crystal; space group; system; functional; remark; result; experiment
ordered MgZr0.5Ti0.5O3; Fm-3m, No. 225; -; rigid-ion Morse (force field); -; min. optical phonon freq. at Γ (imag. as negative) -249.5 cm-1; -
ordered In0.5Ga0.5As0.5Sb0.5; P3m1, No. 156; -; PET-MAD-S 1.6 (machine-learned potential); -; E_f -0.30 eV atom⁻¹; -
B2 RhAl; Pm-3m; -; rSCAN; without LO-TO splitting; maximum zone-center phonon frequency (no LO-TO splitting) 277 cm-1; -
TaMoS2Se2; -; sheet, +2% biaxial strain in its plane; DFT-PBEsol; -; "DOS near EF (about ±0.2 eV) 0.380 states/eV per atom; energy relative to the unstrained structure 10.55 meV atom⁻¹; average in-plane stress σ2D (+ tensile, − compressive) 2.714 N/m"; -
Ti-Ag-Cu compound Ti2AgCu; P4mm, No. 99; -; DFT-PBE; -; E_f -0.08 eV atom⁻¹; -
C3Ge5; P3m1, No. 156; -; PET-OMat-S (machine-learned potential); -; E_f 0.52 eV atom⁻¹; -
NbZrTi2O8; I-4m2; -; SevenNet-0 (machine-learned potential); -; "arithmetic mean of the Voigt and Reuss shear moduli 31.41 GPa; aggregate Young's modulus Y (VRH) 88.83 GPa; elastic tensor component C11 244.7 GPa; elastic tensor component C12 148.4 GPa; elastic tensor component C13 119.3 GPa; elastic tensor component C33 288.0 GPa"; -
AuClCuI; Pmm2, No. 25; -; PBE+D3(BJ); -; calculated band gap 0.00 eV; -
scandium indium aluminum nitride (ScInAlN3); Imm2, No. 44; -0.5% uniaxial deformation along [100]; PET-OMat-S+D3(BJ) (machine-learned potential); -; volume 10.8 Å3/atom; -
europium palladium platinum arsenide (EuPdPtAs2); P4/nmm, No. 129; -; DFT-PBE; -; "a 4.488 Å; cell length c 9.888 Å; crystallographic density Dx 10.06 g cm⁻³; average nearest-neighbor distance 2.674 Å; distance from palladium to the closest atom in its first coordination shell 2.460 Å; largest Pd–ligand distance in the first coordination shell 2.551 Å"; -
cobalt titanium ruthenium silicide (Co2TiRuSi8); Pmm2, No. 25; -; MACE-MPA-0 (machine-learned potential); -; bulk modulus 153 GPa; -
O8SiSn2Ti; P-1, No. 2; -; BLYP; -; effective mass of electrons 1.29 mₑ; -
tin silicide (SnSi5); I-4m2, No. 119; -; DFT-PBEsol; -; bulk modulus 81 GPa; -
silver platinum scandium oxide (AgPt2ScO4); Immm, No. 71; -; MACE-MPA-0 (machine-learned potential); doubtful: it relaxed to a cell whose proportions differ from the given one's by over 8%; volume 12.6 Å3/atom; -
indium scandium nitride (In5ScN6); R3, No. 146; -; SevenNet-l3i5 (machine-learned potential); -; E_f -0.22 eV atom⁻¹; -
ordered Sn0.5Si0.5O2; P6_3mc, No. 186; -; DFT-PBEsol; -; volume 22.5 Å3/atom; -
tin molybdenum sulfide (SnMoS4); P3m1, No. 156; -; hybrid DFT (HSE06); -; calculated band gap 0.00 eV; -
distrontium cuprate; Immm, No. 71; -; DFT-PBE; -; E_f -2.08 eV atom⁻¹; -
hafnium platinum sulfide (HfPtS4); P2/m, No. 10; under biaxial strain of +0.8% in the (001) plane; LDA (VWN); -; harmonic average of the effective mass of holes over crystal directions 0.559 mₑ; -
BiSbSeTe2; R3m, No. 160; -; PET-OMat-S+D3(BJ) (machine-learned potential); -; min. optical phonon freq. at Γ (imag. as negative) 46.13 cm-1; -
ordered Hf0.5Zr0.5N; P4/mmm, No. 123; under biaxial strain of +0.8% in the (001) plane; MACE-MPA-0 (machine-learned potential); -; volume 12.1 Å3/atom; -
WS2; P63/mmc; +2% uniaxial strain along [11-20]; PBE0; -; calculated band gap 2.13 eV; unstrained WS2 (2H, P63/mmc): band gap 1.35 eV
diantimony pentoxide; P2_1/c, No. 14; under biaxial strain of +1.6% in the (100) plane; DFT (r2SCAN); -; "largest O–ligand distance in the first coordination shell 2.149 Å; strain perpendicular to the (100) plane -1.205 %"; -
GeNiPtSi; Pmn2_1, No. 31; -; LAK; doubtful: it includes the strain energy of another functional's geometry; E_f -0.37 eV atom⁻¹; -